Within DFT-PBE, pyrite-type platinum dibismuthide (Pa3̄) is found to have a mean atomic volume of 27 Å^3/atom. As measured, it has a volume of 25.09 Å³/atom (diffraction).
Within DFT-PBEsol, L10 PdPt (P4/mmm) (remark: doubtful) is found to have a DOS within ~0.4 eV of EF of 1.519 states/eV per atom.
Sb incorporated on the Te sublattice (site 2 of 2) in trigonal ordered MoS₀.₅SeTe₀.₅ (P3m1) (1 in 6) was studied in r²SCAN+D3(BJ) (remark: doubtful), where its total spin magnetic moment of the cell equals 0.005 μB and its highest spin magnetic moment among all atomic sites equals 0.000 μB.
A neutral Ga-on-S antisite defect (site 2 of 4) in trigonal Ga₉In₃Te₂SeS₉ (P31m) (24-atom cell) was studied in PBE+D3(BJ), where its mean radial displacement of the defect's first coordination shell (positive outward) equals 0.052 angstrom and its largest displacement magnitude among host-lattice atoms equals 0.269 angstrom.